First-principles data

| formula | space group | system | theory | remark | computed E<sub>g</sub> (direct) [eV] | lab value |
|---|---|---|---|---|---|---|
| molybdenum(IV) telluride (MoTe<sub>2</sub>) | - | 2D sheet, uniaxial strain ε<sub>xx</sub> = +4.8%, x ∥ shortest lattice vector | PBE0@PBE | - | 2.212 | - |
| Zn<sub>2</sub>InAl<sub>3</sub>O<sub>8</sub> | #8 | ε<sub>biax</sub> = -3% in the (100) plane | PBE+D3(BJ) | - | 2.163 | - |
| TiSSe | #186 | in the SnSSe lattice | r2SCAN+D3(BJ) | - | 0.518 | - |
| La2O2Se | P-3m1 | -3% biaxial strain in the (0001) plane | GGA-PBEsol | - | 2.198 | - |
| MoSSe | #8 | - | GFN1-xTB (tight binding) | doubtful: it relaxed to a cell whose proportions differ from the given one's by over 8% | 0.958 | - |
| cubic diamond (carbon) | - | ε<sub>biax</sub> = -1% in the (001) plane | r²SCAN | - | 5.773 | unstrained C (diamond, Fd-3m): smallest direct gap 7.2 eV (298 K) |
| Ga4Te2SeS | P3m1 | - | HSE06 | - | 1.213 | - |
| thallium monochloride (TlCl) | #216 | - | GW (G0W0@PBE) | - | 5.291 | TlCl (Pm-3m): smallest direct gap 3.42 eV |
| Ag<sub>3</sub>ClBr<sub>2</sub> | #164 | - | HSE06@PBE | - | 2.262 | - |
| Ga5P4As | I-4 | - | GW (G0W0@PBE) | - | 2.434 | GaP0.8As0.2 (alloy, F-43m): smallest direct gap 2.44 eV (polycrystal, 1e+17 carriers per cm³, 300 K, electroreflectance) |
| Cd<sub>4</sub>PTe<sub>2</sub>Br | #25 | - | HSE03 | - | 0.882 | - |
| Ba<sub>2</sub>ZrTiO<sub>6</sub> | #123 | - | HSE06 | - | 3.745 | - |
| HfS3 | - | sheet | HSE06 | - | 1.988 | - |
| YAl4BN6 | P3m1 | at 6 GPa | HSE06@PBE | - | 3.992 | - |
| theta-Al2O3 | C2/m | - | PBE0@PBE | - | 7.282 | Al2O3 (α, R-3c): band gap 8.8 eV (300 K) |
| molybdic anhydride-II | #11 | +1% [010] uniaxial strain | PBE+D2 | - | 2.564 | MoO3 (orthorhombic alpha-MoO3, Pnma): smallest direct gap 3.2 eV (nanostructure, diffuse reflectance spectroscopy) |